{"compound": "CdTl₂In₂As₄Se", "space_group": "R3m, #160", "method": "MACE-MPA-0+D3(BJ) (machine-learned potential)", "shear modulus (VRH average) [GPa]": 13.77, "Hill-averaged Young's modulus [GPa]": 38.02, "C11 [GPa]": 76.82, "C12 [GPa]": 44.09, "C13 [GPa]": 38.83, "C33 [GPa]": 80.21}
{"compound": "orthorhombic CuS", "space_group": "Cmcm, #63", "method": "PET-OMat-S (machine-learned potential)", "V/N [A^3/atom]": 17.0, "experiment": "volume 16.71 Å³/atom (8 K, diffraction)"}